Computed values

Q: What does MS2 give for Au1 Cu1 Si2 Y1 (I4̄m2)?
A: The formation enthalpy is -0.54 eV per atom.

Q: What does hybrid DFT (HSE06) give for Ag1 Ga1 Ti1 Zn1 (P4mm)?
A: The electronic DOS in a window of about ±0.2 eV centered on the Fermi energy is 0.323 states/eV per atom and the ⟨v_F⟩ is 6.683 10⁵ m/s.

Task: estimate the PET-OMat-S (machine-learned potential) result for CaGeTe2 (R-3m) (at 2 GPa).
Answer: V/N 29.0 Å^3/atom

Task: estimate the DFT (PBEsol) result for Pt4Ag (R-3m).
Answer: formation enthalpy 0.00 eV per atom

Q: What does hybrid DFT (HSE06) give for PbBiVO5 (P-1) (-1.5% uniaxial strain along [001])?
A: The calculated band-gap energy is 3.92 eV.

Q: What does DFT (PBEsol) give for CsKAg2ZrS4 (P2) (-1.2% biaxial strain in the (010) plane)?
A: The E_strain is 1.482 meV atom⁻¹ and the mean biaxial stress (tension positive) is -0.755 GPa.

Q: What does MACE-MPA-0 (machine-learned potential) give for In1 Li1 O4 Zn2 (I4̄2m)?
A: The lowest optical phonon frequency at Γ (imaginary shown as negative) is 123.6 cm-1.

Q: What does evGW@r2SCAN give for Cl6 Cs1 Ge1 Tl1 (P312)?
A: The calculated lowest direct bandgap is 4.376 eV.

Task: estimate the PET-MAD-S 1.6+D3(BJ) (machine-learned potential) result for B1 F1 Te1 (P3m1) (remark: without LO-TO splitting).
Answer: highest phonon wavenumber at q = 0 (without LO–TO splitting) 1161 cm-1

Q: What does hybrid DFT (HSE06) give for LiO8 (F222)?
A: The V/N is 10.6 Å^3/atom.

Task: estimate the PBEsol+D3(BJ) result for C1 Ga2 S1 (I4̄2d) (under biaxial strain of -3.6% in the (100) plane, other dimensions fixed).
Answer: calculated lowest direct bandgap 1.338 eV

Q: What does DFT (LDA) give for Br2 Cl1 Sb1 (P1) (remark: doubtful: it includes the strain energy of another functional's geometry)?
A: The formation enthalpy is -0.91 eV per atom.

Task: estimate the DFT (PBEsol) result for delafossite YCuO₂ (R3̄m) ((0001)-plane biaxial strain: +1.6%).
Answer: lowest optical phonon frequency at Γ (imaginary shown as negative) 122.8 cm-1 and κ_ph(300 K) perpendicular to the c axis 14.93 W/(m K)

Q: What does WC give for Br2 H1 K1 (R3̄m)?
A: The CBM effective mass is 0.44 m_0.

Q: What does r2SCAN+SOC give for ordered ScTe₀.₅S₀.₅ (R3m) (remark: doubtful: the average over energy may be far from the value at the Fermi level itself, and can even change the other way)?
A: The electronic DOS in a window of about ±0.2 eV centered on the Fermi energy is 0.224 states/eV per atom.

Q: What does DFT (PBEsol) give for Ir2 Sn1 Y1 (I4/mmm)?
A: The elastic-constant Debye temperature T_D is 300.2 K.

Q: What does hybrid DFT (HSE06) give for C2 Hg2 N1 P3 (P2₁)?
A: The hole effective mass (harmonic mean over directions) is 0.426 m_0.

Task: estimate the WC result for B2 N1 P1 (R3m) ((101̄0)-plane biaxial strain: +1.5%).
Answer: E_strain 6.744 meV atom⁻¹ and mean biaxial stress (tension positive) 7.866 GPa

Task: estimate the hybrid DFT (HSE06) result for In1 Pd1 Pt1 Sc1 (F4̄3m) ((111)-plane biaxial strain: -2.4%).
Answer: lowest optical phonon frequency at Γ (imaginary shown as negative) 74.02 cm-1

Task: estimate the HSE06+D3(BJ) result for 3R-TaS₂ ((0001)-plane biaxial strain: +1%).
Answer: V/N 18.5 Å^3/atom
Measurements on unstrained TaS2 (Fmm2) find a volume of 35.06 Å³/atom (diffraction).

Task: estimate the rev-vdW-DF2 result for Cu1 Ni2 Si1 (I4/mmm).
Answer: V/N 11.0 Å^3/atom

Task: estimate the vdW-DF-cx result for Ir1 La1 Sn3 (I4mm).
Answer: formation enthalpy -0.53 eV per atom

Task: estimate the DFT (LDA) result for D03 Mg₃Y (remark: doubtful: the k-mesh, or the interpolation on it, may be too coarse).
Answer: electronic DOS in a window of about ±0.2 eV centered on the Fermi energy 0.459 states/eV per atom and ⟨v_F⟩ 6.307 10⁵ m/s

Task: estimate the DFT (r2SCAN) result for SrCa2Te3 (P-3m1).
Answer: V/N 34.2 Å^3/atom

Q: What does HSEsol+SOC give for RbCd4P2As (R-3m)?
A: The calculated lowest direct bandgap is 0.348 eV.

Task: estimate the PET-OMAD-S (machine-learned potential) result for Br6 Ga1 Rb1 Zn1 (P312) (remark: without LO-TO splitting).
Answer: highest phonon wavenumber at q = 0 (without LO–TO splitting) 212 cm-1

Q: What does DFT (PBEsol) give for Ca2 Pd3 Si1 (R3̄m) ((112̄0)-plane biaxial strain: +2%) (remark: without LO-TO splitting)?
A: The highest phonon wavenumber at q = 0 (without LO–TO splitting) is 261 cm-1.

Q: What does MACE-MPA-0 (machine-learned potential) give for N5 Sc3 Y2 (R3m)?
A: The formation enthalpy is -1.56 eV per atom.

Task: estimate the r2SCAN+D3(BJ)-ATM result for γ-CuTi-type TiAg.
Answer: V/N 16.9 Å^3/atom
In experiments on TiAg (P4/mmm), the volume is 17.17 Å³/atom (diffraction).

Task: estimate the PET-OMAD-S (machine-learned potential) result for F2 Sr1 (Pnma).
Answer: V/N 14.5 Å^3/atom
In experiments on F2 Sr1 (Fm-3m), the volume is 15.54 Å³/atom (diffraction).

Task: estimate the DFT (r2SCAN) result for Ca2 Mn1 O6 Se1 (I4/m) (remark: not the ground state).
Answer: density ρ 4.643 g/cm^3, average distance from each atom to its closest neighbor 2.018 Å, lattice constant a 5.340 Å, unit cell dimension c 7.778 Å and average distance d_avg from Ca to the 12 nearest atoms 2.710 Å

Q: What does DFT (PBEsol) give for Ga2 Hf2 Mo1 V1 (P4̄m2)?
A: The V/N is 16.6 Å^3/atom.